Calculated properties

[PBE] tetragonal Bi9CoZrHf4 in P4/n, No. 85: largest local spin magnetic moment μ_spin = 0.000 Bohr magnetons
[PBE] tetragonal ScSrB4C4 in P4/m, No. 83, [110] axis strained by -3%, remaining dimensions unchanged: average DOS within approximately ±0.2 eV of the Fermi level = 0.111 states/eV per atom
[GFN1-xTB (tight binding)] rhombohedral Ti2CN in R-3m, No. 166, [1-100] axis strained by +4.5%, remaining dimensions unchanged: energy relative to the unstrained structure = 24.26 meV per atom, uniaxial stress (tension positive) = 16.20 GPa
[r²SCAN] tetragonal Al2BiLuO6 in P4/mmm, No. 123, lattice parameters set to LaBiAl2O6 values (remark: doubtful): directionally averaged hole effective mass (harmonic mean) = 1.125 m₀
[vdW-DF-cx] Janus SnSSe in P3m1: volume = 24.2 Å^3/atom
[PBEsol] trigonal SnGe2 in P3m1, No. 156: unit-cell parameter a = 4.209 Å, c = 20.88 Å, density ρ = 5.475 g/cc, avg. NN distance rNN = 2.539 Å
[PBE] alpha-MnTe (remark: not the ground state): electronic density of states at the Fermi level N(EF) = 0.617 states/eV per atom, mean Fermi speed = 4.050 10⁵ m/s, spin polarisation in the vicinity of the Fermi level = 7.25 %, largest local spin magnetic moment μ_spin = 3.803 Bohr magnetons; vs expt.: ordered moment 5 μB (NiAs type, for Mn)
[PBE] tetragonal YSc4N5 in I4/mmm, No. 139, uniaxial strain ε = -0.5% along [001]: volume = 12.2 Å^3/atom
[GFN1-xTB (tight binding)] trigonal SiC in P3m1, No. 156: volume = 11.5 Å^3/atom; vs expt.: SiC (24-layer polytype, R3m): volume 10.37 Å³/atom (diffraction)
[PBEsol] tetragonal TaGaSr2O6 in I4/m, No. 87, uniaxial strain ε = -2% along [001]: mean transverse normal strain = 0.702 %
[PBEsol] pyrochlore Hf2La2O7: volume = 13.9 Å^3/atom
[MACE-MPA-0 (machine-learned potential)] orthorhombic Ru2ZrN3 in Immm, No. 71: lowest zone-centre optic mode frequency (negative when imaginary) = -171.1 1/cm
[PBEsol] rhombohedral GaSc3N4 in R-3m, No. 166: volume = 10.7 Å^3/atom
[r²SCAN] MoRuGe2 in P21: ΔHf = -0.15 eV/atom
[SevenNet-0 (machine-learned potential)] tetragonal TiHf2P2O in I4/mmm, No. 139: compression modulus = 146 GPa
[r2SCAN+D3(BJ)] orthorhombic RhRu11 in Amm2, No. 38, biaxially strained by +1.2% in the (010) plane: theoretical Eg = 0.00 eV
[HSE06] Mn2ZrTiO6 in R3, +1.2% biaxial strain in the (0001) plane (remark: not the ground state): magnetic moment per atom = 1.00 μB/atom
[GW (G0W0@PBE)] YAl2N3 in P3m1: theoretical minimum direct band gap = 3.589 eV
[PBEsol] cubic NiMo3 in Pm-3m, No. 221, lattice parameters set to Fe3Ni values: mean Fermi speed = 7.852 10⁵ m/s, Hill shear modulus = 230.0 GPa, aggregate Young's modulus Y (VRH) = 627.2 GPa, elastic tensor component C11 = 900.1 GPa, elastic tensor component C12 = 700.2 GPa, elastic tensor component C44 = 397.5 GPa
[rigid-ion Morse (force field)] tetragonal CaLi2GeO4 in I-42m, No. 121, biaxially strained by -0.5% in the (001) plane: volume = 11.0 Å^3/atom; vs expt.: unstrained CaLi2GeO4 (I-42m): volume 10.89 Å³/atom (diffraction)
[PBE] rhombohedral Cu2AgNi in R-3m, No. 166: magnetic moment per atom = 0.03 μB/atom
[HSE06] trigonal GaScYN3 in P3m1, No. 156, ε_biax = -3% in the (0001) plane, all other strains zero: theoretical minimum direct band gap = 2.789 eV
[MS2] W2SeTe3, 2D form (remark: doubtful): IP = 5.04 eV
[HSE06] TiZrS6, 2D form, ε_biax = +3% in plane (remark: doubtful): EA = 4.83 eV
[r²SCAN] monoclinic PbMg2GeO4 in Cm, No. 8: theoretical Eg = 1.72 eV
[LAK] rhombohedral InScO3 in R3c, No. 161 (remark: doubtful): electron band mass = 0.40 m₀
[PBEsol] orthorhombic MnS2 in Pnnm, No. 58, uniaxial strain ε = +0.75% along [100]: longest S–X distance (X = first-shell neighbor) = 2.336 Å, mean transverse normal strain = -0.191 %
[PBE] rhombohedral AlScYLaO6 in R3, No. 146, biaxially strained by +1.6% in the (10-10) plane: volume = 12.3 Å^3/atom
[PBEsol+U] rhombohedral PbEuS2 in R-3m, No. 166: magnetic moment per atom = 1.75 μB/atom
[PBE+D3(BJ)] cubic AlAg2Mg in Fm-3m, No. 225: average DOS within approximately ±0.2 eV of the Fermi level = 0.208 states/eV per atom, mean Fermi speed = 13.35 10⁵ m/s
[PBEsol+U] mawbyite (H2PbFe2As2O10), ferromagnetic: magnetic moment per atom = 0.59 μB/atom
[PBEsol] WMo3S8, 2D form: IP = 5.79 eV